CGe₃ in Pmmn by WC → computed energy band gap 0.0 eV
Ru3Ni in P-6m2, Cu substituting for Ni, 1 in 9 by r²SCAN+rVV10 → substitutional energy 0.1 eV
SnTaHf₂S₈ in P3m1, point defect La_Hf (site 2 of 2), 1 of 8 replaced by optB88-vdW → average DOS within approximately ±0.4 eV of the Fermi level 0.276 states/eV per atom
Al₃Fe₂Si in Fd3̄m by mTASK → average DOS within approximately ±0.4 eV of the Fermi level 0.473 states/eV per atom
MgYGe in I4/mmm, (001) surface, 15.1 Å film by DFT-r2SCAN → average DOS within approximately ±0.2 eV of the Fermi level 0.287 states/eV per atom
Cu₈Si₃Ge in I4mm by DFT-r2SCAN → density 7.134 g cm⁻³, average distance from each atom to its closest neighbor 2.388 Å, a-axis length 5.146 Å, length of lattice vector c 11.70 Å, average nearest-neighbor distance around Ge (CN = 9) 2.530 Å, average nearest-neighbor distance around Si (CN = 9) 2.504 Å
Cd₂NaCsSb₂(112̄0) surface in P3̄m1, thickness t = 7.3 Å by r²SCAN+D3(BJ)-ATM → IP 3.7 eV
CdSr₂As₂ in Cmc2₁, point defect Vac_Sr⁰ (5-fold site), 30-site supercell, all Δμ = 0 relative to the elemental phases by PBEsol+D3(BJ) (remark: doubtful: it includes the strain energy of another functional's geometry) → E_f 5.3 eV
Th₂Ge, slab cut parallel to the (101) plane, ~12 Å thick, outermost Ge replaced by Ga by DFT-r2SCAN → average DOS within approximately ±0.2 eV of the Fermi level 0.974 states/eV per atom
NiCaGe(100) surface in P4/nmm, thickness t = 8.3 Å by DFT-PBEsol → workfunction 3.3 eV
Al₂In₂Sc₄ON₇ in R3m, two widely spaced dopants by PET-OMat-S (machine-learned potential) (remark: doubtful: the cell, or its vacuum, may be too small for this result) → pair interaction energy (negative = attractive) 0.729 eV
HRhS₂ in Pmn2₁, 2D sheet, 2-layer-thick film by HSE06+D3 → CBM depth below vacuum 4.5 eV
orthorhombic Ba₂SiO₄, point defect Sc_Ba (20-fold site), 1 of 8 replaced by DD-PBE0 → computed widest band gap in the vicinity of the Fermi level 3.670 eV, computed energy separation between the highest filled and lowest empty states 2.897 eV, total spin moment per cell 1 μ_B, largest atomic spin magnetic moment 0.559 μ_B
Mo₆Nb₂CN₇ in P3m1 by BLYP → E_form -0.5 eV/atom
GaZn₂BaP in I4mm by WC → average DOS within approximately ±0.4 eV of the Fermi level 0.194 states/eV per atom
β-Ga2O3 in C2/m, Zr substituting for Ga (4-fold site), 1 in 12 by PET-OMat-S+D3(BJ) (machine-learned potential) → substitutional energy -2.4 eV
PdNiGe in P4/nmm, neutral Ge-on-Ni antisite, 24-atom cell by DFT-r2SCAN (remark: doubtful: the result may have an error that comes from the set-up or the analysis) → average outward relaxation of the first-neighbor shell around the defect 0.044 Å
Mo₃TaSe₈ in Pm, 2D sheet, 1-layer by r²SCAN-L (remark: doubtful: it includes the strain energy of another functional's geometry) → E_form -0.7 eV/atom
CoSb2F12 in P-1 by GAM → largest atomic spin magnetic moment 2.730 μ_B
Cu₂Sr₅O₈ in I4/mmm, point defect Ca_Sr (site 2 of 2), 1 of 15 replaced by DFT-PBEsol → substitutional energy -0.2 eV
wolframite WNiO₄(110) surface, thickness t = 7.1 Å by DFT-PBEsol (remark: not the ground state) → E_surf 0.8 J/m²
Sn₆InCuAu₄ in R3, point defect Li_Au (site 1 of 4), 1 of 8 replaced by r²SCAN+SOC (remark: doubtful: it includes the strain energy of another functional's geometry) → substitutional energy -0.2 eV
K4BeP2 in R-3m by DFT-r2SCAN → atomic volume 32 Å³/atom; vs measured: volume 32.36 Å³/atom (diffraction)
CuYBaS₃ in Cmcm by r²SCAN+rVV10 → computed widest band gap in the vicinity of the Fermi level 1.370 eV, computed energy separation between the highest filled and lowest empty states 1.370 eV